DFT results

* HI3 (P21/m), at 3 GPa: HSE06+D3 lattice constant a 5.521 Å, lattice constant b 4.092 Å, lattice constant c 11.13 Å, density 5.160 g/cm³, mean distance to the nearest neighbour 2.143 Å, shortest distance from I to its first shell of neighbours 1.624 Å
* ullmannite-type IrBiSe, -0.8% uniaxial strain along [111]: HSE lattice constant a 6.300 Å, density 12.76 g/cm³, mean distance to the nearest neighbour 2.588 Å, shortest distance from Se to its first shell of neighbours 2.537 Å, longest distance from Se to its first shell of neighbours 2.724 Å, mean transverse strain 0.226 % [lab value: unstrained IrBiSe (P213): a = 6.29 Å; unstrained IrBiSe (pyrite type, P213): density = 12.82 g/cm³ (298 K, ordered, X-ray density)]
* Sc2SbSe (Pmmn, orthorhombic): r²SCAN lattice constant a 4.017 Å, lattice constant b 6.658 Å, lattice constant c 6.996 Å, density 5.159 g/cm³, mean distance to the nearest neighbour 2.818 Å
* Ga6TeSe2S3 (P3m1), +1.5% uniaxial strain along [1-100]: HSE06+D3 lattice constant a 3.766 Å, lattice constant c 24.23 Å, density 4.506 g/cm³, mean distance to the nearest neighbour 2.420 Å, shortest distance from Te to its first shell of neighbours 2.579 Å, longest distance from Te to its first shell of neighbours 2.583 Å